Simulation summary

1. GeSiO4 in Cmmm: PW91+U shear modulus (Hill average) 158.7 GPa, Young's modulus (Hill average) 390.2 GPa
2. AlSb in F-43m: PBEsol (remark: without LO-TO splitting) highest zone-center phonon frequency 318 cm-1; vs experiment: highest zone-centre phonon = 319 cm⁻¹ (infrared reststrahlen reflectivity)
3. WSiC2 in P3m1, -3.6% equibiaxial strain in (0001): SevenNet-l3i5 (machine-learned potential) volume 11.1 Å³/atom
4. NbS2Cl2 in C2/m, -2.4% uniaxial strain along [100]: r2SCAN+D3(BJ) hole mass (harmonic mean over directions) 2.354 m_e, energy relative to the unstrained cell 3.045 meV/atom, uniaxial stress, positive in tension -1.790 GPa
5. PdCo2Ni in P21/m: PBEsol density of states within about 0.2 eV of the Fermi level 0.972 states/eV per atom, spin polarisation near the Fermi level -68.20 %, largest spin moment on one atom 1.746 μB
6. HfCu in P-6m2, on the lattice of TiCu: PBE density of states within about 0.2 eV of the Fermi level 0.920 states/eV per atom, mean Fermi velocity 3.736 10⁵ m/s
7. CsPbIBr2 in P4/mmm: PBE+D3 volume 44.7 Å³/atom
8. GeSi4C5 in R3m, (0001) biaxial strain, ε_∥ = +3%, ε_⊥ = 0: PBE mean electron effective mass 0.33 m_e
9. CdSn2CuO4 in Pmm2, under 6 GPa: r2SCAN+rVV10 density of states within about 0.2 eV of the Fermi level 0.466 states/eV per atom
10. LiYSeTe in P3m1: PBE lowest optical phonon at the zone centre (negative if imaginary) 88.66 cm⁻¹
11. Al2NP in Amm2: LDA volume 15.6 Å³/atom
12. B2 ScAl in Pm-3m, +1.5% equibiaxial strain in (111): PET-OMAD-S (machine-learned potential) energy relative to the unstrained cell 5.121 meV/atom, mean in-plane stress, positive in tension 2.847 GPa
13. CdHgS2 in P3m1, P3m1 chemical order, 50% hetero-pairs: PET-MAD-S 1.6+D3(BJ) (machine-learned potential) energy relative to the P3m1 order with 33% unlike pairs 0.598 meV/atom
14. Sn2GeSiO8 in Cmmm, uniaxial strain ∥ [001]: -2.4%: PBEsol volume 10.3 Å³/atom
15. AlN in P63/mmc: GW (G0W0 from PBE) computed smallest direct gap 6.255 eV; vs experiment: AlN (F-43m): smallest direct gap = 5.93 eV (film, spectroscopic ellipsometry)
16. Hf2VSnSe8 in P-3m1, +4.5% shear deformation between [11-20] and [1-100]: PBE net magnetic moment 0.09 μB/atom
17. GaBN2 in R3m, under 5 GPa: PBEsol volume 8.4 Å³/atom
18. NiPt5GeSi5 in Pm: PBE lattice constant a 6.021 Å, lattice constant b 3.459 Å, lattice constant c 8.430 Å, density 11.80 g/cm³, mean distance to the nearest neighbour 2.440 Å, β of the conventional cell 91.66 °
19. BaCl2 in P-62m: PBE bulk modulus 33 GPa; vs experiment: BaCl2 (Pnma): bulk modulus = 47.2 GPa
20. Hf2SSe2Te in P3m1, at 0.5 GPa: PBE+D3(BJ) volume 24.2 Å³/atom
21. cubic AlF3, starting from the Pm-3m structure: PBE (remark: without LO-TO splitting) highest zone-center phonon frequency 627 cm-1
22. NiCu4 in R-3m, uniaxial strain ∥ [0001]: +1.2%: PET-OMat-S (machine-learned potential) energy relative to the unstrained cell 1.125 meV/atom, uniaxial stress, positive in tension 2.609 GPa
23. LiFeNbO4 in Imma, +1.2% uniaxial strain along [100]: PET-OMat-S (machine-learned potential) energy relative to the unstrained cell 0.480 meV/atom, uniaxial stress, positive in tension 1.045 GPa
24. AgCrTiS4 in P2/m, using the AgCrHfS4 cell parameters: PBE net magnetic moment 0.43 μB/atom
25. NiCu in Pm-3m: r2SCAN net magnetic moment 0.13 μB/atom
26. Cs5Cd2As3 in I4/mmm: r2SCAN formation energy -0.29 eV/atom
27. Cd3PbSe4 in Amm2: AM05 (remark: doubtful: the gap is so narrow that the bands may be inverted) mean electron effective mass 0.18 m_e
28. PbGeCl4 in R-3m: WC formation energy -0.93 eV/atom
29. Sn2ZrSiO6 in Amm2, on the lattice of Ge2ZrSiO6: PBE computed band gap 2.00 eV
30. Ti2S3Se in Cm: optB86b-vdW (remark: doubtful: it includes the strain energy of another functional's geometry) formation energy -1.26 eV/atom
31. InGa2Al3As6 in Cm, -1% equibiaxial strain in (001): WC computed band gap 0.73 eV
32. GeSi3C3Sn in Cm, uniaxial strain ∥ [100]: +2%: PET-MAD-S 1.6+D3(BJ) (machine-learned potential) volume 13.8 Å³/atom